Calculated properties

At the HSE06@PBE level, AlGa2As3 (Imm2, no. 44) (-0.75% biaxial strain in the (001) plane) shows a calculated band gap of 1.7 eV.

At the rev-vdW-DF2 level, PtZrSe4 (P2/m, no. 10) (-1.5% uniaxial strain along [100]) shows a calculated band gap of 0.0 eV.

Measurements on TiBaO3 (P4mm) find a band gap of 3.3 eV (n-type). At the LDA level, rhombohedral TiBaO3 (R3m, no. 160) (at 12 GPa) (remark: doubtful) shows a calculated band gap of 1.9 eV.

According to GGA-PBEsol, SrCaO4 (I422, no. 97) (remark: doubtful) has a calculated band gap of 2.6 eV.

At the rSCAN level, WSnO5 (I4mm, no. 107) (at 3 GPa) shows a calculated band gap of 2.6 eV.

Experiment gives In0.5Ga0.5N (alloy, wurtzite, P63mc) a band gap of 1.75 eV (film, 295 K, optical absorption). According to HSE06@PBE, GaInN2 (P-4m2, no. 115) (+0.5% biaxial strain in the (001) plane) has a calculated band gap of 1.3 eV.

At the LDA level, In3P2As (Cm, no. 8) (remark: doubtful: the gap is so narrow that the bands may be crossed or inverted) shows a calculated band gap of 0.1 eV.

According to r²SCAN, NbTa2PO10 (Pm, no. 6) has a calculated band gap of 2.1 eV.

According to GGA-PBEsol, Hf2LuNaO6 (Pmm2, no. 25) has a calculated band gap of 3.1 eV.

As measured, ZnCdSe2 (alloy, F-43m) has a band gap of 2.1 eV (experimental value quoted from Adachi's 2009 compilation). At the PBE+D3(BJ) level, ZnCdSe2 (P3m1, no. 156) shows a calculated band gap of 0.9 eV.

According to GGA-PBE, TiHfSiGeO8 (Imm2, no. 44) has a calculated band gap of 1.4 eV.

In the lab, Al0.75Ga0.25N (alloy, wurtzite, P63mc) shows a band gap of 5.25 eV (film, 300 K, deep-UV photoluminescence). According to GGA-PBE, GaAl3N4 (Pm-3m, no. 221) (at 12 GPa) has a calculated band gap of 2.3 eV.

At the GGA-PBEsol level, Hf2ScLaO7 (C2/c, no. 15) (C2 order with 33% unlike pairs) shows a calculated band gap of 4.1 eV.

As measured, unstrained SiC (cubic, F-43m) has a band gap of 2.39 eV (300 K). At the GW (G0W0@PBE) level, 3C-SiC (F-43m, no. 216) (-1.5% uniaxial strain along [110]) shows a calculated band gap of 2.1 eV.

At the rev-vdW-DF2 level, CsCl-type RuNb shows a calculated band gap of 0.0 eV.

Experiment gives Ag2Te (P21/c) a band gap of 0.01 eV (absorption derived from THz-to-UV reflectivity). At the WC level, β-Ag2Te (P21/c) shows a calculated band gap of 0.0 eV.